First-principles data

We ran DFT-r2SCAN on orthorhombic MnPa2Si5 (Amm2) and found that its atomic volume is 17 Å3/atom.
When trigonal KN5Re2 (P31m) (spin polarization neglected) is calculated with r²SCAN+rVV10, the atomic volume is 17 Å3/atom.
When triclinic Cr3F5N (P1) is calculated with r²SCAN+U, the atomic volume is 12 Å3/atom.
When tetragonal Au4CaZn2 (I4/mmm) is calculated with DFT-r2SCAN, the atomic volume is 18 Å3/atom.
We ran DFT-r2SCAN on tetragonal beryllium molybdate (BeMoO4) (I-4) and found that its atomic volume is 19 Å3/atom.
We ran rev-vdW-DF2 on rhombohedral Ca2Cl2Po (R-3m) and found that its atomic volume is 30 Å3/atom.
We ran DFT-r2SCAN on Y2SeS2 (Pnma) and found that its atomic volume is 22 Å3/atom.
We ran DFT-r2SCAN on cubic AuHo (Pm-3m) and found that its atomic volume is 22 Å3/atom. In the lab, AuHo (Pm-3m) shows a volume of 22.20 Å³/atom (diffraction).
We ran r²SCAN+U+rVV10 on MgMnF4 (I41md) and found that its atomic volume is 12 Å3/atom.
We ran DFT-PBE on tetragonal As4Cr2Li5 (I-4) and found that its atomic volume is 19 Å3/atom.
We ran DFT-HSE06 on orthorhombic silver aluminum sulfide (AgAlS2) (Pmc2_1) and found that its atomic volume is 21 Å3/atom. In the lab, AgAlS2 (P3m1) shows a volume of 18.14 Å³/atom (diffraction).
When CoV2S4 (C2/m) is calculated with DFT-r2SCAN, the atomic volume is 16 Å3/atom.
When trigonal Hf2N2Se (P-3m1) is calculated with DFT-HSE06, the atomic volume is 15 Å3/atom.
When orthorhombic I3KrMo (Pmma) is calculated with r²SCAN+rVV10, the atomic volume is 38 Å3/atom.
When hexagonal KMo3S3 (P6_3/m) is calculated with r²SCAN+rVV10, the atomic volume is 21 Å3/atom.
When monoclinic Cs3LiS2 (P2_1/m) is calculated with DFT-r2SCAN, the atomic volume is 35 Å3/atom.